We ran r²SCAN+U on Mg14FeCrO16 in Pmmm and found that its calculated E_gap is 1.29 eV.
When U3O8 in Cmcm is calculated with HSE06, the calculated E_gap is 2.97 eV. Measurements on U3O8 (Amm2) find a band gap of 1.89 eV (film, UV-vis spectroscopy).
We ran r²SCAN on RbRhSe2 in R-3m and found that its calculated E_gap is 1.04 eV.
When C6H18I6N2Pb in P2_1/c, #14 is calculated with HSE06, the calculated E_gap is 2.87 eV.
We ran GW (G0W0 from r²SCAN) on O3S in P2_1/c, #14 and found that its calculated E_gap is 9.48 eV.
We ran HSE06 on NiPd14Pt in Amm2 and found that its calculated E_gap is 0.00 eV.
When copper ruthenium fluoride (CuRuF5) in Imm2, #44 is calculated with HSE06, the calculated E_gap is 0.21 eV.
We ran HSE06 on C2CsMnO6 in P-1, #2 and found that its calculated E_gap is 2.96 eV.
We ran r²SCAN on Tl2Pb2O3 in C2/c and found that its calculated E_gap is 1.57 eV.
When Rb2SbOF5 in I4mm is calculated with HSE06, the calculated E_gap is 5.15 eV.
When CdRhF5 in C2/c is calculated with HSE06, the calculated E_gap is 3.16 eV.
When C20H18Cr in P21/c is calculated with HSE06, the calculated E_gap is 2.28 eV.